Calculated properties

BiNaSeTe (space group No. 216) was studied in r2SCAN+rVV10, where its formation energy equals -0.74 eV/atom. Al2CaN2 (space group No. 194) was studied in DFT (r2SCAN), where its formation energy equals -1.15 eV/atom. Within optB86b-vdW, 2H-tungsten diselenide (space group No. 194) is found to have a formation energy of -0.55 eV/atom. Measurements on WSe2 (P63/mmc) find a formation enthalpy of -185.3 kJ/mol (298 K). S2Sb2Te (space group No. 160) was studied in r2SCAN+rVV10, where its formation energy equals -0.21 eV/atom. Within DFT (r2SCAN), Be3Ge2O7 (space group P21) is found to have a formation energy of -2.31 eV/atom. CdCsLuSe3 (space group No. 63) was studied in HSEsol, where its formation energy equals -1.51 eV/atom. Within HSEsol, Ba3GaN3 (space group No. 14) is found to have a formation energy of -0.59 eV/atom. Within DFT (r2SCAN), B2 VRu (space group Pm-3m) is found to have a formation energy of -0.31 eV/atom. strontium molybdate (space group No. 14) was studied in r2SCAN+U, where its formation energy equals -2.62 eV/atom. In the lab, SrMoO4 (tetragonal, I41/a) shows a formation enthalpy of -1559 kJ/mol, or -2.693 eV/atom. Al2Nb2O7 (space group No. 12) was studied in hybrid DFT (HSE06), where its formation energy equals -2.79 eV/atom. Within optB86b-vdW, Na2N (space group Immm) is found to have a formation energy of -0.04 eV/atom. Within DFT (r2SCAN), Cu9Be5AuSi5S20 (space group I-4) is found to have a formation energy of -0.70 eV/atom. AlLiMg2S4 (space group No. 121) was studied in DFT (r2SCAN), where its formation energy equals -1.56 eV/atom. As4PdSe8Tl2 (space group No. 8) was studied in r2SCAN+rVV10, where its formation energy equals -0.23 eV/atom. Within DFT (r2SCAN), Ni3ZnGaGe (space group P-6m2) is found to have a formation energy of -0.25 eV/atom. rhodium sesquioxide (space group No. 167) was studied in HSEsol, where its formation energy equals -0.95 eV/atom. In experiments on Rh2O3 (phase not stated), the formation enthalpy is -0.7939 eV/atom (298 K). Ti4VMo3C8 (space group R-3m) was studied in DFT (PBEsol), where its formation energy equals -0.57 eV/atom. Ge6S7 (space group No. 63) was studied in r2SCAN+D4, where its formation energy equals -0.29 eV/atom. AlAs3CdSi (space group No. 20) was studied in HSEsol, where its formation energy equals -0.32 eV/atom. AsGePo3 (space group No. 11) was studied in DFT (r2SCAN), where its formation energy equals 0.12 eV/atom. triclinic Bi2Rh was studied in r2SCAN+D4, where its formation energy equals -0.20 eV/atom. Within DFT (r2SCAN), indium monosulfide (space group No. 58) is found to have a formation energy of -0.71 eV/atom. In the lab, InS (Pnnm) shows a formation enthalpy of -33 kcal/mol (298 K). Within DFT (r2SCAN), hafnium dioxide (space group No. 137) is found to have a formation energy of -3.75 eV/atom. As measured, HfO2 (hafnia) has a formation enthalpy of -1113 kJ/mol (298.15 K). γ-glycine (aminoacetic acid) was studied in r2SCAN+rVV10, where its formation energy equals -0.64 eV/atom. Experimentally, it has a formation enthalpy of -528.6 kJ/mol (298.15 K, Active Thermochemical Tables evaluation). AsBO8Zr2 (space group No. 119) was studied in DFT (r2SCAN), where its formation energy equals -2.73 eV/atom. zinc blende boron antimonide was studied in hybrid DFT (HSE06), where its formation energy equals 0.30 eV/atom. AlIrSi6 (space group No. 148) was studied in DFT (r2SCAN), where its formation energy equals 0.15 eV/atom. Within hybrid DFT (HSE06), CaO6TeTi (space group No. 149) is found to have a formation energy of -2.31 eV/atom. Within hybrid DFT (HSE06), LaPr(BO3)2 (space group P21/m) is found to have a formation energy of -3.17 eV/atom. Within DFT (r2SCAN), Fe3Pd2 (space group No. 139) is found to have a formation energy of -0.10 eV/atom. Cd2Cs2Sb4SnZn (space group No. 132) (treated as non-magnetic) was studied in hybrid DFT (HSE06), where its formation energy equals -0.30 eV/atom. As4Ge2MgZn (space group No. 5) was studied in r2SCAN+rVV10, where its formation energy equals -0.28 eV/atom.